{"formula": "α-Ga2O3", "sg": "R-3c", "case": "(0001) surface, 4.5 Å film", "xc": "HSE06@PBE", "calculated direct band gap [eV]": 4.035, "observed": "bulk Ga2O3 (α (corundum), R-3c): smallest direct gap 5.3 eV"}
{"formula": "CsSrSbBr6 (11-20)", "sg": "No. 149", "case": "3.8 Å film", "xc": "HSE12", "remark": "doubtful: the cells may differ in a second way, such as a distortion that only some of them made, so their differences needn't come from the stated change", "calculated direct band gap [eV]": 3.266}
{"formula": "AgAlO2", "case": "(100)-oriented slab, about 11 Å thick, with Na for the outermost Ag", "xc": "hybrid DFT (HSE06)", "calculated direct band gap [eV]": 2.228}
{"formula": "BaSnNb2O8", "sg": "C2/m", "case": "(100) surface, 9.0 Å film", "xc": "HSE03", "calculated direct band gap [eV]": 2.774}
{"formula": "theta-Al2O3 (100)", "case": "5.7 Å film", "xc": "DFT (LDA)", "calculated direct band gap [eV]": 4.360, "observed": "bulk Al2O3 (sapphire, R-3c): band gap 8.86 eV (perpendicular orientation)"}
{"formula": "Sn3Se4", "sg": "C2/m", "case": "(110) surface, 7.6 Å film", "xc": "DFT-PBEsol", "calculated direct band gap [eV]": 0.385}
{"formula": "ordered Cd0.6Zn0.4S0.6Te0.4 (100)", "sg": "No. 119", "case": "8.4 Å film", "xc": "hybrid DFT (HSE06)", "calculated direct band gap [eV]": 1.860}
{"formula": "ordered RbAuSe0.5Te0.5 (010)", "sg": "No. 38", "case": "10.5 Å film", "xc": "DFT (LDA)", "remark": "doubtful: the cells may differ in a second way, such as a distortion that only some of them made, so their differences needn't come from the stated change", "calculated direct band gap [eV]": 1.417}
{"formula": "CsAuSe2S", "sg": "C2/c", "case": "(001) surface, 7.0 Å film", "xc": "DFT (LDA)", "calculated direct band gap [eV]": 1.716}
{"formula": "Ga4NPAs2", "sg": "No. 121", "xc": "DFT-PBEsol", "calculated direct band gap [eV]": 0.166}
{"formula": "CsZnInCl6", "sg": "P312", "case": "(11-20) surface, 6.5 Å film", "xc": "DFT (r2SCAN)", "calculated direct band gap [eV]": 4.129}
{"formula": "Mg3MoN4 (100)", "sg": "No. 12", "case": "9.0 Å film", "xc": "r2SCAN+D3(BJ)", "calculated direct band gap [eV]": 2.632}
{"formula": "Ag2HgI4", "sg": "I-42m", "xc": "HSE12s", "calculated direct band gap [eV]": 2.436, "observed": "Ag2HgI4 (I-4): band gap 2.45 eV (nanostructure, diffuse reflectance)"}
{"formula": "HfWTi2O8", "sg": "No. 65", "xc": "HISS", "remark": "doubtful", "calculated direct band gap [eV]": 0.579}
{"formula": "CsSrCl3 (100)", "sg": "No. 127", "case": "7.8 Å film", "xc": "hybrid DFT (HSE06)", "calculated direct band gap [eV]": 6.147}
{"formula": "GeO2", "case": "(001)-oriented slab, about 10 Å thick, with Te for the outermost O", "xc": "HSEsol", "calculated direct band gap [eV]": 2.375}
{"formula": "Cd2Zn3STe4", "sg": "R3m", "case": "(11-20) surface, 8.6 Å film", "xc": "HISS", "calculated direct band gap [eV]": 2.761}
{"formula": "tetragonal double perovskite Sr2ZnWO6 (100)", "case": "8.3 Å film", "xc": "HSE12s", "calculated direct band gap [eV]": 4.003}
{"formula": "Mg3BN3 (110)", "sg": "No. 123", "case": "6.5 Å film", "xc": "mTASK", "calculated direct band gap [eV]": 2.938}
{"formula": "CaAl2O4 (010)", "sg": "No. 11", "case": "7.5 Å film", "xc": "HSEsol", "calculated direct band gap [eV]": 5.382}
{"formula": "CdSn4Se5", "sg": "No. 87", "xc": "HISS", "calculated direct band gap [eV]": 0.632}
{"formula": "Cd2HgSeTe2 (010)", "sg": "No. 36", "case": "3.9 Å film", "xc": "HSE12", "calculated direct band gap [eV]": 2.497}
{"formula": "InNbO4 (010)", "sg": "No. 13", "case": "11.6 Å film", "xc": "hybrid DFT (HSE06)", "calculated direct band gap [eV]": 4.906}
{"formula": "Mg2SeTe", "sg": "P4/mmm", "case": "(110) surface, 14.3 Å film", "xc": "DFT (LDA)", "calculated direct band gap [eV]": 0.889}